{"compound": "rhombohedral NiCu5O8", "space_group": "R-3m", "method": "DFT (PBEsol)", "remark": "doubtful: it includes the strain energy of another functional's geometry", "heat of formation [eV per atom]": -0.58}
{"compound": "rhombohedral In4Te3 (tetraindium tritelluride)", "space_group": "R-3m", "system": "neutral In_Te (site 2 of 2), 28-atom cell, Te-rich", "method": "r2SCAN meta-GGA", "E_f [eV]": 1.55}
{"compound": "Mg3ZnO4", "space_group": "I4/mmm", "system": "(100) surface, 4.3 Å film", "method": "DFT (PBE)", "VBM depth below vacuum [eV]": 4.92}
{"compound": "rock-salt lutetium monosulfide (0 0 1)", "system": "15.9 Å film", "method": "r²SCAN+D3(BJ)+SOC", "work function Φ [eV]": 2.35}
{"compound": "tetragonal CoCuBaAs2 (1 0 0)", "space_group": "I-4m2", "system": "4.1 Å film", "method": "DFT (PBE)", "density of states within about 0.2 eV of the Fermi energy [states/eV per atom]": 0.672, "spin polarization ratio near the Fermi energy [%]": -13.47, "maximum local spin moment [μB]": 0.114}
{"compound": "orthorhombic VW3S8", "space_group": "Pmm2", "system": "neutral W_i, 24-atom cell, from the pure elements", "method": "PET-MAD-S 1.6 (machine-learned potential)", "remark": "doubtful: it includes the strain energy of another functional's geometry", "E_f [eV]": 1.45}
{"compound": "rhombohedral PbMgSSe (11-20)", "space_group": "R3m", "system": "8.1 Å film", "method": "HSE06@PBE", "calculated electronic band gap [eV]": 2.61}
{"compound": "monoclinic Ga2In3P3As2", "space_group": "Cm", "system": "neutral Ga_In (next to 3 As and 1 P), 30-atom cell, from the pure elements", "method": "DFT (PBE)", "E_f [eV]": -0.40}
{"compound": "orthorhombic CoReP (0 1 0)", "space_group": "Pnma", "system": "5.7 Å film", "method": "vdW-DF-C09", "density of states within about 0.2 eV of the Fermi energy [states/eV per atom]": 1.148}
{"compound": "rhombohedral Zn5CdO6", "space_group": "R3", "system": "neutral V_O (site 2 of 4), 24-atom cell", "method": "DFT (PBEsol)", "average outward relaxation of the first-neighbor shell around the defect [Å]": -0.189, "largest displacement of a host atom [Å]": 0.453}
{"compound": "monoclinic Cd3Mg3Se4S2", "space_group": "Cm", "method": "PBE0@PBE", "calculated electronic band gap [eV]": 3.03}
{"compound": "monoclinic SnHfPb4Sb2O13", "space_group": "Cm", "method": "DFT-LDA", "remark": "doubtful", "harmonic average of the effective mass of holes over crystal directions [m_e]": 1.352}
{"compound": "orthorhombic PbHfSrBaO6", "space_group": "Pmmm", "method": "MACE-MPA-0 (machine-learned potential)", "heat of formation [eV per atom]": -2.66}
{"compound": "Sn2Ge2S5Se3", "system": "2D slab", "method": "WC", "remark": "doubtful", "VBM depth below vacuum [eV]": 5.88}
{"compound": "orthorhombic ZrHfC (1 0 0)", "space_group": "Pmn21", "system": "6.6 Å film", "method": "DFT (PBEsol)", "density of states within about 0.2 eV of the Fermi energy [states/eV per atom]": 0.686}
{"compound": "InSb (indium antimonide)", "system": "neutral V_Sb, 32-atom cell, In-rich", "method": "PET-MAD-S 1.6 (machine-learned potential)", "E_f [eV]": 2.28}
{"compound": "Ru2Si", "space_group": "Pnma", "system": "(100) surface, 10.5 Å film", "method": "r2SCAN meta-GGA", "work function Φ [eV]": 4.41}
{"compound": "trigonal ZrSSe", "space_group": "P3m1", "system": "2D slab, 2 layers", "method": "PBE+D3(BJ)", "conduction-band effective mass [m_e]": 0.42}
{"compound": "hexagonal ReNbSi (10-10)", "space_group": "P-62m", "system": "6.0 Å film", "method": "r2SCAN meta-GGA", "calculated electronic band gap [eV]": 0.00, "experiment": "bulk ReNbSi (Ima2): band gap = 0 eV (a metal, no gap)"}
{"compound": "rutile-type molybdenum dioxide", "method": "DFT (PBEsol)", "heat of formation [eV per atom]": -1.98, "experiment": "formation enthalpy = -130 kcal/mol (tetragonal, TiO2 type, 298 K)"}
{"compound": "Li5Sn2", "space_group": "R-3m", "method": "MACE-MPA-0 (machine-learned potential)", "heat of formation [eV per atom]": -0.40, "experiment": "formation enthalpy = -282 kJ/mol (δ)"}
{"compound": "zinc-blende boron arsenide (1 1 0)", "system": "10.1 Å film", "method": "DFT (PBE)", "VBM depth below vacuum [eV]": 5.13}
{"compound": "Na2CdSnSe4", "space_group": "C2/m", "system": "(010) surface, 9.9 Å film", "method": "revPBE", "remark": "doubtful: it includes the strain energy of another functional's geometry", "surface formation energy [J/m²]": 0.19}
{"compound": "15R-silicon carbide", "system": "N_C (site 3 of 5), 1 in 20", "method": "DFT (PBEsol)", "calculated widest band gap in the vicinity of the Fermi level [eV]": 1.675, "calculated occupied-unoccupied gap [eV]": 0.000, "experiment": "undoped SiC (15R, R3m): band gap = 2.99 eV (indirect, exciton gap)"}
{"compound": "trigonal SnGe2SeTe2", "space_group": "P3m1", "system": "neutral V_Se, 24-atom cell", "method": "DFT (PBEsol)", "average outward relaxation of the first-neighbor shell around the defect [Å]": -0.226, "largest displacement of a host atom [Å]": 0.396}
{"compound": "trigonal MgSr2H6", "space_group": "P-3m1", "system": "neutral Li_i, 27-atom cell, from the pure elements", "method": "SCAN", "remark": "doubtful: it includes the strain energy of another functional's geometry", "E_f [eV]": 1.21}
{"compound": "monoclinic SnVS2Se2", "space_group": "Pm", "system": "2D slab, 2 layers", "method": "PBE+D3(BJ)", "total magnetic moment per atom [Bohr magnetons per atom]": 0.14}
{"compound": "monoclinic Bi2YSbS6", "space_group": "Cm", "system": "2D slab, 1 layer", "method": "PBE+D3(BJ)", "cleavage energy E_cl [J/m²]": 0.33}
{"compound": "rhombohedral SnBeAs2", "space_group": "R3m", "system": "Sb_Sn, 1 in 7", "method": "DFT (PBE)", "calculated occupied-unoccupied gap [eV]": 0.000}
{"compound": "trigonal NbSiC2", "space_group": "P3m1", "system": "P_C (next to 3 Si), 1 in 16", "method": "DFT (PBE)", "energy of substitution [eV]": -0.33}
{"compound": "trigonal ordered Ga0.5Al0.5N", "space_group": "P3m1", "system": "Pb_Ga (site 1 of 2), 1 in 8", "method": "r2SCAN meta-GGA", "a-axis length [Å]": 3.175, "unit-cell edge length c [Å]": 10.35, "average bond length at the dopant site (4 nearest neighbors) [Å]": 2.221, "relative change in volume per atom [%]": 3.733}
{"compound": "Pb4SnSe5", "space_group": "I4/mmm", "method": "DFT (PBEsol)", "stiffness matrix element C44 [GPa]": 17.20, "Poisson's ratio (Voigt–Reuss–Hill average)": 0.263, "aggregate compressional wave velocity V_P [km s⁻¹]": 3.432, "speed of sound (shear waves, polycrystal) [km s⁻¹]": 1.946, "θ_D^el [K]": 212.3}